Crystal & Symmetry & System & experimental value & Functional & Remark & Result \\
\hline
Ge$_{2}$SiN$_{4}$ & #122 & uniaxial strain ε = +3% along [100] & - & HSE06@PBE & - & computed minimum direct band gap 3.690 eV \\
SnMgS$_{2}$ & #129 & - & - & rVV10 & - & electron band mass 0.52 mₑ \\
Mo$_{2}$W$_{2}$S$_{7}$Se & #156 & -2% equibiaxial strain in (0001) & - & PBEsol & - & computed electronic band gap 0.67 eV \\
As$_{2}$FeAlO$_{6}$ & #160 & - & - & PBE & - & electron band mass 2.92 mₑ \\
InAuO$_{2}$ & #99 & constrained to the AuGaO$_{2}$ lattice & - & PBE+D3(BJ) & - & average nearest-neighbor distance 2.185 Å; ⟨d⟩ from the In site to its 4 NNs 2.144 Å \\
Cd$_{5}$SeTe$_{4}$ & #82 & uniaxial strain ε = +4.5% along [110] & - & PBEsol & - & orientationally averaged effective hole mass (harmonic average) 0.129 mₑ; total energy per atom referenced to zero strain 6.807 meV atom⁻¹; σ (uniaxial, tension positive) 1.566 GPa \\
HfGe$_{4}$SiN$_{8}$ & #160 & -0.8% equibiaxial strain in (10-10) & - & r2SCAN & - & unit-cell edge length c 14.21 Å; D$_{calc}$ 7.118 g cm⁻³; average nearest-neighbor distance 1.922 Å; minimum distance from N to its nearest neighbors 1.872 Å; maximum distance from N to its first-shell neighbors 2.042 Å; ε$_{zz}$ (z normal to the (10-10) plane) 0.590 % \\
Pb$_{3}$Zn & #225 & - & - & MACE-MPA-0 (machine-learned potential) & - & ΔE$_{f}$ 0.14 eV/atom \\
InGaO3 & R32 & R3 order with 75% unlike pairs & InGaO3 (P63/mmc): volume = 11.42 Å³/atom (diffraction) & PBE & - & volume 11.6 A^3/atom \\
BP & #194 & - & BP (F-43m): Poisson's ratio = 0.19 & r2SCAN+rVV10 & - & C44 7.09 GPa; VRH Poisson's ratio 0.224 \\
NbSSe & #187 & under biaxial strain of +1.5% in the (0001) plane, other dimensions fixed & - & PBE+D3(BJ) & - & computed electronic band gap 0.00 eV \\
matlockite-type BiOCl & - & 6 GPa & - & PET-OMat-S+D3(BJ) (machine-learned potential) & - & lowest zone-center optical phonon frequency (negative if imaginary) 81.85 cm-1 \\
SnSi$_{11}$ & #21 & 12 GPa & - & r2SCAN & - & maximum distance from Sn to its first-shell neighbors 2.722 Å; volume change -9.166 % \\
PbSnSr$_{2}$O$_{6}$ & #123 & - & - & PBE & - & ΔE$_{f}$ -1.85 eV/atom \\
ScBi2AlO6 & R3 & on the lattice of ScBi2FeO6 & - & PBE & - & electron band mass 0.54 mₑ \\
geikielite (MgTiO3) & R-3 & - & band gap = 3.7 eV (298 K) & HSE06 & - & computed electronic band gap 5.30 eV \\
Ba2N & R-3m & - & - & revPBE & - & DOS within ~0.2 eV of E$_{F}$ 0.592 states/eV per atom; ⟨v$_{F}$⟩ 2.850 10⁵ m/s \\
SnHfO$_{4}$ & #115 & - & - & GW (G0W0 from LDA) & - & computed electronic band gap 3.39 eV \\
GaIn$_{3}$PAs$_{3}$ & #6 & +1.2% equibiaxial strain in (100) & - & PBEsol & - & maximum distance from In to its first-shell neighbors 2.654 Å; ε$_{zz}$ (z normal to the (100) plane) -1.343 % \\
anatase-type ZrO$_{2}$ & - & - & ZrO2 (monoclinic, P21/c): highest zone-centre phonon = 753 cm⁻¹ (powder, Raman spectroscopy) & PBEsol & without LO-TO splitting & highest phonon wavenumber at q = 0 (without LO–TO splitting) 616 cm-1 \\
beta′-RuNb & - & 6 GPa & RuNb (P4/mmm) at ambient pressure: volume = 15.21 Å³/atom (diffraction) & rSCAN & - & volume 15.4 A^3/atom \\
cubic antiperovskite Ba$_{3}$NAs & - & uniaxial strain ε = -0.5% along [111] & - & PBEsol & - & total energy per atom referenced to zero strain 0.159 meV atom⁻¹; σ (uniaxial, tension positive) -0.301 GPa \\
beta-NaFeO2-type ZnGeN$_{2}$ & - & - & band gap = 3.4 eV (beta-NaFeO2-type orthorhombic, powder, UV-vis diffuse reflectance) & HSE06 & - & computed electronic band gap 3.26 eV \\
zinc-blende GaP & #216 & under uniaxial strain of +2% in the [110] direction, other dimensions fixed & - & r2SCAN & - & lowest zone-center optical phonon frequency (negative if imaginary) 349.2 cm-1 \\
Al$_{2}$Sn$_{2}$AgPd & #187 & - & - & PBE & - & ΔE$_{f}$ -0.08 eV/atom \\
MoP & #194 & - & - & PBEsol & doubtful: it includes the strain energy of another functional's geometry & ΔE$_{f}$ -0.73 eV/atom \\
BeLiP & #129 & +1% equibiaxial strain in (001) & unstrained BeLiP (P4/nmm): volume = 13.15 Å³/atom (diffraction) & LDA & - & volume 12.6 A^3/atom \\
Bi$_{4}$O$_{4}$TeSe & #65 & - & - & MACE-MPA-0 (machine-learned potential) & - & K$_{0}$ 86 GPa \\
HfWV2Si4 & Pm & - & - & PET-OMat-S (machine-learned potential) & - & Voigt–Reuss–Hill shear modulus 92.05 GPa; Young's modulus E in the Hill approximation 235.4 GPa; VRH Poisson's ratio 0.279; longitudinal wave velocity of the polycrystalline aggregate 6.027 km s⁻¹; transverse sound velocity v$_{t}$ of the polycrystalline aggregate 3.340 km s⁻¹; Debye temperature from elastic constants 454.2 K \\
Mo$_{3}$HfN$_{4}$ & #164 & - & - & PET-OMAD-S (machine-learned potential) & - & lowest zone-center optical phonon frequency (negative if imaginary) 104.0 cm-1 \\
Al$_{2}$NP & #160 & uniaxial strain ε = -0.5% along [1-100] & - & mBJ & - & computed electronic band gap 0.34 eV \\
NbLiS$_{3}$ & #161 & - & - & PBEsol & - & electron band mass 0.41 mₑ \\